Computed values

[PET-OMat-S (machine-learned potential)] SnCSi6 (space group Pmm2, no. 25): mean atomic volume = 18.7 Å3/atom
[DFT-r2SCAN] TiNb2GaC3 (space group R3m, no. 160): mean atomic volume = 12.2 Å3/atom
[r2SCAN+D4] LiSeO3F (space group C2/m, no. 12): mean atomic volume = 13.5 Å3/atom
[DFT-PBEsol] HgGaAlTe3Se (space group P1): mean atomic volume = 29.9 Å3/atom
[LAK] CaAl2Si2-type BaCd2As2, at 1 GPa: mean atomic volume = 28.7 Å3/atom
[DFT-PBEsol] Ga4Al2BP7 (space group R3m, no. 160): mean atomic volume = 19.0 Å3/atom
[DFT-r2SCAN] Ta5Pt (space group Cmmm, no. 65): mean atomic volume = 17.4 Å3/atom
[rigid-ion Morse (force field)] CaSnO3 (space group R-3), +2% biaxial strain in the (0001) plane: mean atomic volume = 13.7 Å3/atom [measured: unstrained CaSnO3 (R-3): volume 13.29 Å³/atom (diffraction)]